DFT results

* AgCuI2 [F-43m]: HSE06 calculated minimum direct band gap 2.47 eV
* CuScO2 [R-3m, rhombohedral]: HSE06 calculated minimum direct band gap 3.62 eV, mass per unit volume 5.32 g/cm3, E_hull (compound itself excluded from the hull) 264 meV atom⁻¹ [experimental value: optical gap = 3.88 eV (3-layer polytype, powder, UV-vis absorption spectra)]
* Th2PON [P3m1]: HSE06 calculated minimum direct band gap 2.18 eV, mass per unit volume 9.13 g/cm3
* Ge2ICl7 [Pm, monoclinic]: rev-vdW-DF2 calculated minimum direct band gap 2.57 eV
* Na2Ga2As2O7 [P-3, trigonal]: HSE06 calculated minimum direct band gap 5.45 eV
* CsMg2BiTe [I4mm, tetragonal]: HSE06 calculated minimum direct band gap 2.05 eV
* arsenolite (As4O6) [Fd-3m, cubic]: HSE06 calculated minimum direct band gap 5.47 eV [experimental value: band gap = 4.0 eV (senarmontite type)]
* Ruddlesden–Popper Sr3Ti2O7 [I4/mmm, tetragonal]: HSE06 calculated minimum direct band gap 3.73 eV
* InBO2 [P21]: HSE06 calculated minimum direct band gap 2.92 eV
* RbGeI3 [P212121, orthorhombic]: HSE06 calculated minimum direct band gap 2.93 eV, calculated band gap including spin-orbit coupling 2.66 eV
* Ti2WS8 [P21/m, monoclinic]: r²SCAN+rVV10 calculated minimum direct band gap 0.33 eV
* Ba2Sn [Pnma, orthorhombic]: HSE06 calculated minimum direct band gap 0.38 eV
* HgMoO4 [C2/c, monoclinic]: HSE06 calculated minimum direct band gap 3.84 eV, calculated band gap including spin-orbit coupling 3.53 eV
* LiF [Cmc21, orthorhombic]: HSE06 calculated minimum direct band gap 9.86 eV [experimental value: LiF (Fm-3m): band gap = 13.7 eV (single crystal, optical absorption)]
* pyrite-type NiS2: r²SCAN calculated minimum direct band gap 0.82 eV
* SbBO3 [Cc]: HSE06 calculated minimum direct band gap 5.54 eV
* CrSeCl [Pmmn, orthorhombic]: HSE06 calculated minimum direct band gap 1.27 eV
* Ca2CuZn2P3 [P63/mmc, hexagonal]: HSE06 calculated minimum direct band gap 1.30 eV
* Na2SrGeO4 [I-42m]: r²SCAN calculated minimum direct band gap 4.27 eV
* Na2LiTeF [P4/mmm]: HSE06+D3 calculated minimum direct band gap 3.79 eV, mass per unit volume 3.82 g/cm3, E_hull (compound itself excluded from the hull) 75 meV atom⁻¹
* TiSb2O5 [C2/c, monoclinic]: r²SCAN calculated minimum direct band gap 3.04 eV
* AsPS4 [C2221]: HSE06+D3 calculated minimum direct band gap 2.78 eV, mass per unit volume 2.72 g/cm3
* NaZr2Se3Br3 [P31m, trigonal]: HSE06 calculated minimum direct band gap 3.09 eV
* CuTaTe5 [I-4]: HSE06 calculated minimum direct band gap 0.71 eV
* SrSnGeO5 [C2/c, monoclinic]: HSE06 calculated minimum direct band gap 4.43 eV, mass per unit volume 5.49 g/cm3, E_hull (compound itself excluded from the hull) -17 meV atom⁻¹
* AsTeCl [C2/m, monoclinic]: HSE06 calculated minimum direct band gap 1.54 eV
* GeCl2 [Pnma, orthorhombic]: HSE06 calculated minimum direct band gap 3.97 eV
* Hg2BO3 [C2/m]: HSE06 calculated minimum direct band gap 3.51 eV
* AsOBr [P21, monoclinic]: HSE06 calculated minimum direct band gap 2.82 eV
* AgAlTe2 [I-42d, tetragonal]: r²SCAN calculated minimum direct band gap 1.69 eV [experimental value: band gap = 2.3 eV]
* Ruddlesden–Popper KLaTiO4: HSE06 calculated minimum direct band gap 4.25 eV, mass per unit volume 4.86 g/cm3, E_hull (compound itself excluded from the hull) -10 meV atom⁻¹ [experimental value: band gap = 4.09 eV (powder)]
* tetragonal InTe: HSE06 calculated minimum direct band gap 0.20 eV [experimental value: band gap = 0.22 eV (polycrystal, optical absorption)]